First-principles data

compound & space group & case & theory & remark & result & observed \\
\hline
monoclinic ordered Hf$_{0.5}$Zr$_{0.5}$O$_{2}$ & #4 & $\mathrm{O_{i}}^{0}$ center, supercell of 24 atoms & HSE06@PBE & - & calculated max. energy gap near E$_{F}$ 5.578 eV; calculated energy separation between the highest filled and lowest empty states 5.578 eV & - \\
hexagonal close-packed elemental potassium & - & - & PBE & doubtful & volume per atom 72.2 Å^3/atom & K (Im-3m): volume 75.62 Å³/atom (diffraction) \\
K6NbSbSe8 & R3 & - & PBEsol & - & hole effective mass (harmonic mean over directions) 1.314 m_0; energy of mixing ΔE$_{mix}$ (reference states: K$_{3}$SbSe$_{4}$ and K$_{3}$NbSe$_{4}$, both in space group R3c) -4.170 meV/atom & - \\
monoclinic ordered Sc$_{0.6}$In$_{0.4}$N & #12 & - & PET-OMat-S+D3(BJ) (machine-learned potential) & without LO-TO splitting & highest Γ-point phonon frequency 587 cm⁻¹ & - \\
orthorhombic TiIrSi$_{2}$ & #26 & - & optB88-vdW & - & density of states N(E) averaged over approximately E$_{F}$ ± 0.2 eV 0.609 states/eV per atom & - \\
δ-AuSn & - & - & r2SCAN & - & density of states N(E) averaged over approximately E$_{F}$ ± 0.4 eV 0.325 states/eV per atom & - \\
RuCuAl4 & I422 & (100) surface, 5.9 Å film & PBEsol & - & density of states N(E) averaged over approximately E$_{F}$ ± 0.2 eV 0.685 states/eV per atom & - \\
CoAlO3 & R-3 & - & PBEsol & doubtful & calculated max. energy gap near E$_{F}$ 1.304 eV; calculated energy separation between the highest filled and lowest empty states 1.304 eV & - \\